Crystal	Symmetry	measured	Method	ν_H	v_L (polycrystal) [km/s]	Polycrystalline transverse sound velocity [km/s]	Debye temperature from elastic constants [K]
KF	Fm-3m	Poisson's ratio = 0.275 (isotropic average of measured elastic constants), longitudinal speed of sound = 4.641 km/s (298 K), transverse speed of sound = 2.571 km/s (rock salt, 295 K, Hill average of single-crystal constants, ultrasonic pulse), Debye temperature = 332.8 K (NaCl structure, from elastic constants, near 0 K)	DFT (PBE)	0.259	4.604	2.625	320.6